Q: What does DD-RSH-CAM with spin-orbit coupling give for PtS (P42/mmc) (on the r2SCAN structure)?
A: The computed VBM–CBM gap is 1.48 eV.
As measured, it has a band gap of 0.64 eV (tetragonal, B17, polycrystal, thermal gap, p-type).

Q: What does optB88-vdW give for Cs2In2(Te4O10)(TeO3)2 (P-1)?
A: The computed VBM–CBM gap is 2.99 eV.

Task: estimate the PBE+D3 result for Eu₂ZnGe₂OS₆ (P-42₁m, no. 113).
Answer: unit-cell parameter a 9.309 angstrom and c-axis lattice parameter 6.083 angstrom
In experiments on it, a = 9.397, c = 6.159 Å (powder XRD).

Task: estimate the LDA result for Co₂TiSi (Fm-3m, no. 225).
Answer: ΔH_f -0.75 eV/atom
As measured, it has a formation enthalpy of -245 kJ/mol (give or take 0.018, at 298 K, by direct synthesis calorimetry).

Task: estimate the revPBE+D3 result for rhombohedral TiF₃.
Answer: magnetization M 0.25 μB per atom

Q: What does RPBE give for BaLa₂ZnO₅ (I4/mcm, no. 140)?
A: The low-frequency dielectric constant is 55.3.
In the lab, it shows a static permittivity of 20.3 (ceramic, at microwave frequency).

Q: What does r²SCAN+rVV10 give for tetragonal gamma-LiAlO₂?
A: The ΔH_f is -2.98 eV/atom.
Experiment gives it a formation enthalpy of -1190 kJ/mol (298 K, Kubaschewski's thermochemical tables).

Q: What does HSE06 give for ZnAl2O4 spinel (Fd-3m) (on the r2SCAN structure)?
A: The computed smallest direct band-gap energy E_g,dir is 5.99 eV.

Q: What does vdW-DF2 give for HgSb₄S₈ (C2/c, no. 15)?
A: The computed smallest direct band-gap energy E_g,dir is 1.55 eV.

Q: What does r²SCAN+D3 give for YNi2B2C (I4/mmm)?
A: The longitudinal velocity of sound is 7.05 km/s, the transverse sound velocity v_t is 3.66 km/s and the Debye temperature θ_D is 550 K.
In experiments on it, the Debye temperature is 525 K (300 K, from elastic constants, RVS).

Q: What does LAK give for VCl₃ (R-3, no. 148)?
A: The atomic volume is 23.3 A^3/atom.
Measurements on it find a volume of 22.62 Å³/atom (diffraction).

Q: What does r²SCAN+rVV10 give for hP12-WB2 (P63/mmc)?
A: The single-crystal elastic constant C33 is 725 GPa, the single-crystal elastic constant C44 is 246 GPa and the single-crystal elastic constant C66 is 240 GPa.

Q: What does optB88-vdW give for β-Mg₂Si?
A: The orientation-averaged shear modulus G is 46.0 GPa, the effective isotropic Young modulus Y is 108 GPa, the ν_iso is 0.168, the single-crystal elastic constant C11 is 117 GPa, the single-crystal elastic constant C12 is 22.7 GPa and the single-crystal elastic constant C13 is 22.7 GPa.
In the lab, Mg2Si (Fm-3m) shows a shear modulus of 47.6 GPa (single crystal, isotropic average of measured single-crystal elastic constants), a Young's modulus of 117 GPa, a Poisson's ratio of 0.18, a C11 of 121 GPa (300 K) and a C12 of 22 GPa.

Task: estimate the HSE06+D3 result for Si₂ON₂ (Cmc2₁, no. 36).
Answer: ΔH_f -1.79 eV/atom
In the lab, Si2ON2 (Cmc21) shows a formation enthalpy of -1.84 eV/atom (sinoite, 298.15 K).

Task: estimate the OFR2 result for A15 Mo₃Si (Pm-3n, no. 223).
Answer: ΔH_f -0.31 eV/atom
When it is measured, the formation enthalpy is -125.2 kJ/mol (single crystal, 298 K).

Task: estimate the AM05 result for hexagonal MnPtGa (P63/mmc) (remark: in its own antiferromagnetic order).
Answer: magnetization M 0.00 μB per atom
Measurements on it find a saturation moment per atom of 0.8767 μB (Ni2In type, powder, 4 K, VSM magnetometry).